* AuCo4Sc (space group F-43m): TASK DOS spin polarization near E_F -67.04 %, largest on-site spin moment 1.846 Bohr magnetons
* ZrAuIn (space group P63mc): DFT (r2SCAN) calculated energy band gap 0.0 eV
* Mo2BP (space group P63/mmc): hybrid DFT (HSE06) E_f -0.4 eV atom⁻¹
* W2GeC (space group P63/mmc): hybrid DFT (HSE06) stiffness matrix element C33 366.6 GPa, stiffness matrix element C44 123.4 GPa, Poisson's ratio (Hill) 0.345, polycrystalline longitudinal sound velocity 5.189 km s⁻¹, aggregate shear-wave velocity V_S 2.527 km s⁻¹, θ_D^el 357.9 K
* MnCd2S3 (space group P63mc), +3% biaxial strain in the (11-20) plane: PET-OMat-S (machine-learned potential) (remark: not the ground state) strain-induced change in total energy 11.00 meV atom⁻¹, mean in-plane stress σ_∥ (positive = tensile) 2.410 GPa
* AlNb3C (space group Pm-3m): DFT (LDA) incompressibility 210 GPa
* sodium triniobate (NaNb3O8) (space group C2/c): DFT (PBEsol) (remark: doubtful) hole eff. mass (directional harmonic avg.) 3.023 m_e
* 3R-CuYO2, +1% uniaxial strain along [11-20]: DFT (PBEsol) lowest q = 0 optical phonon frequency ν_opt (minus sign if imaginary) 122.9 cm^-1, relative permittivity ε_r (electronic contribution, averaged over directions) 5.053, n_avg (long-wavelength limit, mean over directions) 2.248
* Li2TlBiI4Br2 (space group P1): DFT (r2SCAN) hole eff. mass (directional harmonic avg.) 0.725 m_e
* Cd3AsBr2Cl (space group Pm): DFT (PBEsol) aggregate shear-wave velocity V_S 1.194 km s⁻¹, θ_D^el 123.3 K
* barium aluminum niobate (Ba2AlNbO6) (space group Fm-3m): SOGGA (remark: doubtful) hole eff. mass (directional harmonic avg.) 1.185 m_e
* trimanganese silicide (Mn3Si) (space group Pm-3n): hybrid DFT (HSE06) (remark: doubtful) volume 15 Å3/atom; vs experiment: Mn3Si (Fm-3m): volume 11.67 Å³/atom (diffraction)
* InAl3Sb4 (space group I-42m), -1% biaxial strain in the (100) plane: DFT (PBEsol) lowest q = 0 optical phonon frequency ν_opt (minus sign if imaginary) 50.37 cm^-1
* CsRbAg2Te2 (space group P-3m1): DFT (PBEsol) hole eff. mass (directional harmonic avg.) 0.121 m_e, G_Hill 15.36 GPa, VRH-averaged elastic modulus E 38.74 GPa, stiffness matrix element C11 69.04 GPa, stiffness matrix element C12 31.21 GPa
* Ca6Te2S3Se (space group C2): DFT (PBEsol) (remark: doubtful) average electron effective mass 0.38 m_e
* HfCu4ZnAl2 (space group P4/mmm): hybrid DFT (HSE06) density of states N(E) averaged over approximately E_F ± 0.2 eV 0.243 states/eV per atom